Formula & Space group & Theory & Result & experiment \\
\hline
triclinic YSc$_3$Zr$_{10}$O$_{26}$ & #2 & HSE06 & calculated direct gap E$_g$^dir 5.38 eV & - \\
orthorhombic V$_2$WCo$_3$GaGe$_2$ & #44 & r2SCAN & calculated direct gap E$_g$^dir 1.00 eV & - \\
La3Al2Se7 & P3 & HSE06 & calculated direct gap E$_g$^dir 1.98 eV; calculated band gap with SOC 1.97 eV & - \\
monoclinic Ag$_2$GeS$_3$ & #14 & HSE06 & calculated direct gap E$_g$^dir 2.23 eV; calculated band gap with SOC 2.05 eV & Ag2GeS3 (Cmc21): smallest direct gap = 2.13 eV (powder, UV-vis diffuse reflectance), band gap = 1.98 eV (optical absorption edge) \\
tetragonal Cu$_3$TaS$_4$ & #121 & HSE06 & calculated direct gap E$_g$^dir 1.81 eV; calculated band gap with SOC 1.58 eV; D$_{calc}$ 5.39 g/cm³; decomposition energy ΔE$_d$ (compound minus competing phases) 94 meV/atom & Cu3TaS4 (P-43m): band gap = 2.75 eV (powder, optical measurement) \\
orthorhombic Sr$_2$(CN$_2$)F$_2$ & #64 & HSE06 & calculated direct gap E$_g$^dir 5.20 eV & - \\
monoclinic Ag$_6$Re$_2$O$_8$TeSe & #4 & HSE06 & calculated direct gap E$_g$^dir 2.30 eV; calculated band gap with SOC 2.27 eV & - \\
trigonal In$_3$AsSe$_2$ & #156 & HSE06 & calculated direct gap E$_g$^dir 0.57 eV; calculated band gap with SOC 0.52 eV & - \\
tetragonal Zn$_2$PtO$_4$ & #91 & HSE06 & calculated direct gap E$_g$^dir 3.52 eV; calculated band gap with SOC 3.48 eV & - \\
BaZrO3 & I4/mcm & HSEsol & calculated direct gap E$_g$^dir 4.74 eV; calculated band gap with SOC 4.71 eV; D$_{calc}$ 6.38 g/cm³; decomposition energy ΔE$_d$ (compound minus competing phases) -50 meV/atom & BaZrO3 (Pm-3m): band gap = 5.02 eV (powder, diffuse reflectance); BaZrO3 (cubic perovskite, Pm-3m): smallest direct gap = 5.3 eV (Γ-Γ); BaZrO3 (cubic, Pm-3m): density = 6.26 g/cm³ (theoretical density) \\
ZrF2 & P63/mmc & HSE06+D3 & calculated direct gap E$_g$^dir 3.01 eV; calculated band gap with SOC 2.41 eV; D$_{calc}$ 5.37 g/cm³; decomposition energy ΔE$_d$ (compound minus competing phases) 286 meV/atom & - \\
tetragonal Lu$_2$UZrO$_8$ & #82 & HSE06 & calculated direct gap E$_g$^dir 3.87 eV; D$_{calc}$ 9.42 g/cm³; decomposition energy ΔE$_d$ (compound minus competing phases) 22 meV/atom & - \\
triclinic LiAl$_7$V$_5$S$_{16}$ & #1 & HSE06 & calculated direct gap E$_g$^dir 2.66 eV & - \\
InSb3Se6 & P21/m & HSE06 & calculated direct gap E$_g$^dir 0.64 eV; calculated band gap with SOC 0.60 eV & - \\
trigonal RbAgRh$_2$S$_4$ & #164 & HSE06 & calculated direct gap E$_g$^dir 2.38 eV; calculated band gap with SOC 2.01 eV; D$_{calc}$ 5.42 g/cm³; decomposition energy ΔE$_d$ (compound minus competing phases) 16 meV/atom & - \\
monoclinic ordered W$_{0.5}$Mo$_{0.5}$O$_3$ & #14 & HSE06 & calculated direct gap E$_g$^dir 2.64 eV; D$_{calc}$ 5.59 g/cm³; decomposition energy ΔE$_d$ (compound minus competing phases) 5 meV/atom & - \\
triclinic ordered Sb$_2$Se$_{2.25}$S$_{0.75}$ & #2 & HSE06 & calculated direct gap E$_g$^dir 1.57 eV & - \\
AgZn2InS4 & Pmn21 & HSE06 & calculated direct gap E$_g$^dir 2.27 eV; calculated band gap with SOC 2.27 eV; D$_{calc}$ 4.50 g/cm³; decomposition energy ΔE$_d$ (compound minus competing phases) 13 meV/atom & Ag0.5In0.5ZnS2 (alloy): optical gap = 1.95 eV (solid solution of ZnS and AgInS2) \\
rhombohedral Cd$_3$SiO$_5$ & #160 & HSE06 & calculated direct gap E$_g$^dir 1.96 eV & - \\
Mg4InSbTe4 & Cmc21 & HSE06 & calculated direct gap E$_g$^dir 2.23 eV; D$_{calc}$ 4.09 g/cm³ & - \\
trigonal LuGeSe$_3$ & #163 & HSE06+D3 & calculated direct gap E$_g$^dir 2.04 eV; calculated band gap with SOC 1.90 eV; D$_{calc}$ 6.42 g/cm³; decomposition energy ΔE$_d$ (compound minus competing phases) 13 meV/atom & - \\
triclinic La$_4$Hf$_3$O$_{12}$ & #2 & HSE06 & calculated direct gap E$_g$^dir 5.82 eV; calculated band gap with SOC 5.65 eV; D$_{calc}$ 7.59 g/cm³; decomposition energy ΔE$_d$ (compound minus competing phases) 51 meV/atom & - \\
monoclinic Mg$_3$Mn$_2$O$_6$ & #12 & r2SCAN+U & calculated direct gap E$_g$^dir 2.45 eV & - \\
monoclinic Ba$_2$PbTiO$_6$ & #7 & r2SCAN & calculated direct gap E$_g$^dir 1.46 eV & - \\